DFT results

r2SCAN+rVV10 gives titanium cobalt chloride (TiCoCl$_{6}$) [R3] (remark: doubtful) a hole mass (harmonic mean over directions) of 4.647 m_e.
rev-vdW-DF2 gives InScAsI [P-6m2] (at 1 GPa) a density of states within about 0.2 eV of the Fermi level of 0.533 states/eV per atom.
MEAM (force field) predicts that intermetallic NiCu$_{3}$ [R$\bar{3}$m] (-1% equibiaxial strain in (0001)) has an energy relative to the unstrained cell of 2.368 meV/atom and a mean in-plane stress, positive in tension of -3.383 GPa.
RPBE predicts that Ga$_{6}$AlP$_{3}$As$_{4}$ [R3m] (remark: doubtful: it includes the strain energy of another functional's geometry) has an energy of formation of -0.38 eV per atom.
MACE-MPA-0 (machine-learned potential) predicts that CuAu-ordered Ga$_{2}$AsSb (+2.4% equibiaxial strain in (001)) has a volume of 27.3 Å³ per atom.
PET-OMAD-S+D3(BJ) (machine-learned potential) predicts that 2H-WSSe [P6$_{3}$mc] has a volume of 17.6 Å³ per atom.
r2SCAN gives L21 Cu$_{2}$CoSn (pressure: 8 GPa) (remark: doubtful: the run may have ended in a false, metastable or unconverged electronic or spin state) a lattice constant a of 5.922 Å, a density of 9.746 g/cm³, a mean distance to the nearest neighbour of 2.564 Å, a shortest distance from Cu to its first shell of neighbours of 2.564 Å and a longest distance from Cu to its first shell of neighbours of 2.564 Å. In the lab, Cu2CoSn (Cu2AlMn type (L21), Fm-3m) at ambient pressure shows a = 5.98 Å.
LDA gives barium strontium titanium oxide (BaSrTi$_{2}$O$_{6}$) [Fm$\bar{3}$m] (+2.4% equibiaxial strain in (110)) an energy relative to the unstrained cell of 15.88 meV/atom and a mean in-plane stress, positive in tension of 8.859 GPa.
PBE predicts that AlTaO4 [Pbcn] (-1% uniaxial strain along [010]) (remark: doubtful) has a mean electron mass of 1.13 electron masses.
r2SCAN gives PdPt$_{3}$Ge$_{2}$Si$_{2}$ [Pm] (remark: doubtful: it includes the strain energy of another functional's geometry) an energy of formation of -0.55 eV per atom.
HSE06 gives titanium tungsten oxide (TiWO$_{5}$) [Pm] (pressure: 5 GPa) a computed band gap of 2.57 eV.
PBEsol predicts that intermetallic NiFe [Pmm2] has a density of states within about 0.2 eV of the Fermi level of 0.867 states/eV per atom, a spin polarisation near the Fermi level of -54.57 % and a largest spin moment on one atom of 2.610 μB. In the lab, Fe0.5Ni0.5 (alloy, Fm-3m) shows an ordered moment of 2.6 μB (for Fe, neutron diffraction and magnetometry).
PBE predicts that Si$_{5}$C$_{3}$Ge$_{2}$ [Imm2] (uniaxially strained by +3% along [001], zero transverse strain) has a density of states within about 0.2 eV of the Fermi level of 0.159 states/eV per atom, an energy relative to the unstrained cell of 7.911 meV/atom and a uniaxial stress, positive in tension of 6.143 GPa.
r2SCAN predicts that tantalum tungsten nitride (TaW$_{2}$N$_{3}$) [P$\bar{6}$2c] (+1.2% equibiaxial strain in (0001)) has a density of states within about 0.4 eV of the Fermi level of 0.463 states/eV per atom.
PBEsol gives Pb2ZrTiO6 [P4/mmm] (at 5 GPa) a hole mass (harmonic mean over directions) of 0.409 m_e.
BLYP gives Ba2NbSnO6 [P4/mmm] a volume of 15.7 Å³ per atom.
PBE+D3(BJ) predicts that Mo₃ReS₈ [Pmm2] (+3% uniaxial strain along [100]) has a volume of 17.4 Å³ per atom.
r2SCAN predicts that yttrium scandium indium antimonide (Y$_{3}$Sc$_{2}$InSb$_{6}$) [P3m1] has an elastic constant C33 of 98.20 GPa, an elastic constant C44 of 32.28 GPa, a Poisson's ratio (Hill average) of 0.291, a longitudinal speed of sound in a polycrystal of 4.202 km/s, a transverse speed of sound in a polycrystal of 2.281 km/s and an elastic Debye temperature of 248.9 K.
r2SCAN gives Sn2GeP4 [P21/m] a volume of 27.4 Å³ per atom.
PBEsol+D3(BJ) predicts that CuAu-ordered InGaP2 [P-4m2] has a volume of 22.3 Å³ per atom.
PBE+D3(BJ)-ATM predicts that Al$_{2}$PAs [P3m1] (-4.5% equibiaxial strain in (11$\bar{2}$0)) has a mean electronic relative permittivity of 8.891 and a long-wavelength refractive index (mean over directions) of 2.982.
PBE predicts that a sheet of ZrSnSe$_{2}$Te$_{2}$ (ε$_{biax}$ = -1.5% in plane) (remark: doubtful) has a work function of 5.43 eV.
AM05 predicts that intermetallic MnAu$_{2}$ [I4/mmm] (+1.5% equibiaxial strain in (001)) has a volume of 16.1 Å³ per atom.
PBEsol gives GaSnP₂ [R3̄m] (at 7.5 GPa) a density of states within about 0.2 eV of the Fermi level of 0.286 states/eV per atom and a mean Fermi velocity of 10.09 10⁵ m/s.
LDA predicts that scandium tantalum oxide (ScTaO$_{4}$) [P$\bar{4}$m2] has a density of 7.908 g/cm³, a mean distance to the nearest neighbour of 2.008 Å, a lattice constant a of 3.462 Å, a lattice constant c of 5.079 Å and a mean distance from the Sc site to its 4 nearest neighbours of 2.042 Å.
SevenNet-0 (machine-learned potential) gives Mn3CoCu2Al6 [P4/mmm] an energy of formation of -0.33 eV per atom.
PW91 predicts that CaLaAuSi₃ [Amm2] (-2.25% biaxial strain in the (001) plane) has a density of states within about 0.4 eV of the Fermi level of 0.431 states/eV per atom.
PBEsol gives lithium nickel silver oxide (Li$_{3}$Ni$_{3}$AgO$_{8}$) [R$\bar{3}$m] (+2% equibiaxial strain in (0001)) a net moment of 0.20 μB per atom.
PET-OMat-S (machine-learned potential) gives europium hydride (EuH$_{2}$) [Fm$\bar{3}$m] a volume of 14.9 Å³ per atom. In the lab, EuH2 (Pnma) shows a volume of 14.20 Å³/atom (diffraction).
r2SCAN+D3(BJ)+SOC gives zinc-blende ZnSe [F-43m] a computed band gap of 1.82 eV. As measured, it has a band gap of 2.8 eV (bulk).
PBE0@PBE gives Ga$_{2}$AlPAs$_{2}$ [P3m1] (uniaxial strain ∥ [0001]: +2.4%) a computed smallest direct gap of 2.085 eV.
r2SCAN+D3(BJ) gives Mo$_{4}$Se$_{5}$S$_{3}$ [Cm] (uniaxial strain ∥ [010]: -1%) a volume of 19.4 Å³ per atom.